Simulation summary

formula & space group & theory & remark & calculated band gap [eV] & measured \\
\hline
Ba2LaNbO6 & C2/m & HSE & - & 4.58 & - \\
SmPt2Si2 & P4/nmm & r²SCAN & 4f levels left out & 0.00 & band gap = 0 eV (a metal, no gap) \\